Computed values

Task: estimate the rev-vdW-DF2 result for Pd2Se3S (P2_1, #4).
Answer: length of lattice vector a 5.897 Å, b 5.808 Å and c lattice constant 7.181 Å

Task: estimate the DFT-PBE result for a sheet of ZrSn2S6.
Answer: length of lattice vector a 3.684 Å, b 9.829 Å, mean nearest-neighbour (NN) spacing 2.577 Å, separation of the outermost nuclei along the surface normal 2.974 Å and average distance from Zr to its 6 nearest neighbors 2.589 Å

Q: What does DFT-PBE give for CdO (F-43m, #216)?
A: The length of lattice vector a is 5.148 Å.

Task: estimate the DFT-PBEsol result for CuAu-type InGaP2.
Answer: length of lattice vector a 3.988 Å, c lattice constant 5.692 Å, density 4.522 g/cc, mean nearest-neighbour (NN) spacing 2.417 Å and average distance from In to its 4 nearest neighbors 2.521 Å

Q: What does DFT-PBEsol give for a (11-20) slab of LuB2 (about 10 Å thick)?
A: The length of lattice vector a is 3.649 Å, the b is 5.567 Å, the mean nearest-neighbour (NN) spacing is 2.026 Å and the separation of the outermost nuclei along the surface normal is 8.352 Å.

Q: What does DFT-PBE give for TiV3O8 (P2/m, #10)?
A: The length of lattice vector a is 4.601 Å, the b is 2.871 Å, the c lattice constant is 9.222 Å and the lattice parameter β (conventional cell) is 90.35 °.

Q: What does PBE+D3(BJ) give for WMo3SSe7 (P3m1)?
A: The length of lattice vector a is 3.262 Å and the c lattice constant is 25.32 Å.

Task: estimate the DFT-PBEsol result for a P_C center in Ba2Ag2CS (P-6m2, #187) (1 in 4).
Answer: length of lattice vector a 4.329 Å, c lattice constant 8.783 Å, ⟨d_NN⟩ (dopant site, 3-fold coordination) 2.682 Å and lattice volume change on a per-atom basis 2.713 %

Q: What does DFT-PBE give for Pb2SeTe (R-3m, #166)?
A: The length of lattice vector a is 4.521 Å and the c lattice constant is 22.25 Å.

Q: What does DFT-PBEsol give for ScPb2NbO6 (Amm2)?
A: The length of lattice vector a is 8.033 Å, the b is 5.794 Å and the c lattice constant is 5.894 Å.

Q: What does DFT-PBEsol give for P substituting for As in SrMn2As2 (P-3m1) (1 in 12) (remark: not the ground state)?
A: The length of lattice vector a is 3.934 Å, the c lattice constant is 7.239 Å, the ⟨d_NN⟩ (dopant site, 4-fold coordination) is 2.288 Å and the lattice volume change on a per-atom basis is -1.126 %.

Task: estimate the PBE+D3(BJ) result for Ga2TeSe (P3m1).
Answer: length of lattice vector a 3.938 Å, c lattice constant 16.17 Å, density 5.293 g/cc, mean nearest-neighbour (NN) spacing 2.512 Å and mean layer spacing 8.085 Å

Q: What does DFT-PBE give for an As_Si center in C40 NbSi2 (P6_222, #180) (5.56% As)?
A: The length of lattice vector a is 4.821 Å, the c lattice constant is 6.625 Å, the ⟨d_NN⟩ (dopant site, 14-fold coordination) is 2.895 Å and the lattice volume change on a per-atom basis is 0.567 %.

Task: estimate the DFT-PBEsol result for a (110) slab of KHg2 (about 9 Å thick).
Answer: length of lattice vector a 6.497 Å, b 6.497 Å, mean nearest-neighbour (NN) spacing 3.151 Å and separation of the outermost nuclei along the surface normal 7.842 Å

Q: What does DFT-PBEsol give for PtCuAl4 (P4/mmm, #123)?
A: The length of lattice vector a is 4.115 Å, the c lattice constant is 5.825 Å, the density is 6.173 g/cc, the mean nearest-neighbour (NN) spacing is 2.508 Å and the shortest interatomic distance is 2.501 Å.

Task: estimate the r2SCAN+D3(BJ) result for MoSSe (P-6m2, #187).
Answer: length of lattice vector a 3.232 Å and c lattice constant 12.68 Å

Task: estimate the DFT-PBEsol result for B20 RuGe.
Answer: length of lattice vector a 4.828 Å, density 10.25 g/cc, mean nearest-neighbour (NN) spacing 2.446 Å and shortest interatomic distance 2.446 Å
In experiments on RuGe (P213), a = 4.846 Å (FeSi type, x-ray diffraction).

Task: estimate the DFT-PBEsol result for a Bi_Sn center in GeSiCSn (P3m1, #156) (1 in 9).
Answer: length of lattice vector a 3.725 Å, c lattice constant 6.195 Å, ⟨d_NN⟩ (dopant site, 3-fold coordination) 2.457 Å and lattice volume change on a per-atom basis 1.452 %

Q: What does DFT-PBE give for Cu3HfSb2 (P4mm, #99)?
A: The length of lattice vector a is 4.139 Å, the c lattice constant is 6.484 Å, the density is 9.158 g/cc, the mean nearest-neighbour (NN) spacing is 2.660 Å and the average distance from Hf to its 9 nearest neighbors is 2.876 Å.

Task: estimate the DFT-PBEsol result for CdZn4Te5 (R3m).
Answer: length of lattice vector a 4.345 Å, c lattice constant 53.49 Å, density 5.764 g/cc, mean nearest-neighbour (NN) spacing 2.643 Å and shortest interatomic distance 2.623 Å

Q: What does rev-vdW-DF2 give for C (Fmmm, #69)?
A: The length of lattice vector a is 2.466 Å, the b is 4.269 Å and the c lattice constant is 6.679 Å.
In experiments on it, a = 2.456, b = 4.254, c = 6.696 Å (diffraction, on the paper's own axes).

Q: What does rev-vdW-DF2 give for TaWS3Te (P3m1, #156)?
A: The length of lattice vector a is 3.340 Å and the c lattice constant is 12.61 Å.

Q: What does DFT-PBEsol give for ZrTiNbN3 (Imm2, #44)?
A: The length of lattice vector a is 3.094 Å, the b is 4.389 Å, the c lattice constant is 9.327 Å, the density is 7.186 g/cc, the mean nearest-neighbour (NN) spacing is 2.156 Å and the shortest interatomic distance is 2.111 Å.

Q: What does DFT-PBEsol give for a Bi_Te center (next to 2 Pb and 4 Sn) in PbSnTe2 (P4/mmm, #123) (1 in 16)?
A: The length of lattice vector a is 4.497 Å, the c lattice constant is 6.374 Å, the ⟨d_NN⟩ (dopant site, 6-fold coordination) is 3.160 Å and the lattice volume change on a per-atom basis is -0.307 %.

Task: estimate the DFT-PBE result for a (111) slab of ScPt3 (about 9 Å thick).
Answer: length of lattice vector a 5.661 Å, mean nearest-neighbour (NN) spacing 2.784 Å and separation of the outermost nuclei along the surface normal 6.967 Å

Q: What does DFT-PBEsol give for a Mo_Ti center in C15 TiCo2 (1 in 8)?
A: The length of lattice vector a is 6.544 Å, the ⟨d_NN⟩ (dopant site, 16-fold coordination) is 2.732 Å and the lattice volume change on a per-atom basis is -0.123 %.

Task: estimate the DFT-PBEsol result for hcp Al (P63/mmc).
Answer: length of lattice vector a 2.840 Å, c lattice constant 4.671 Å, density 2.746 g/cc, mean nearest-neighbour (NN) spacing 2.840 Å and shortest interatomic distance 2.840 Å
As measured, Al (phase not stated) has a density of 2.7 g/cm³ (293 K, cubic).

Q: What does DFT-PBEsol give for ScGaN2 (P3m1, #156)?
A: The length of lattice vector a is 3.359 Å and the c lattice constant is 5.235 Å.

Task: estimate the DFT-PBEsol result for Ga substituting for Ge in Ge (P-3m1) (1 in 36).
Answer: length of lattice vector a 4.002 Å, c lattice constant 6.598 Å, ⟨d_NN⟩ (dopant site, 4-fold coordination) 2.439 Å and lattice volume change on a per-atom basis -0.806 %

Q: What does DFT-PBE give for ε-Ag3Sn?
A: The length of lattice vector a is 4.877 Å, the b is 6.058 Å and the c lattice constant is 5.258 Å.
Experiment gives Ag3Sn (Pmmn) a = 2.99, c = 4.81 Å (on the paper's own axes).

Task: estimate the DFT-PBEsol result for Na5NiSO2 (P4/mmm, #123).
Answer: length of lattice vector a 4.555 Å and c lattice constant 7.993 Å
When Na5NiSO2 (P4/mmm) is measured, a = 4.582, c = 8.141 Å (diffraction).

Q: What does rVV10 give for SnHgSeTe (Pm, #6) (under -1.6% of biaxial strain in the (100) plane ({100} on the underlying tetragonal axes))?
A: The length of lattice vector a is 4.429 Å, the b is 4.261 Å and the c lattice constant is 12.33 Å.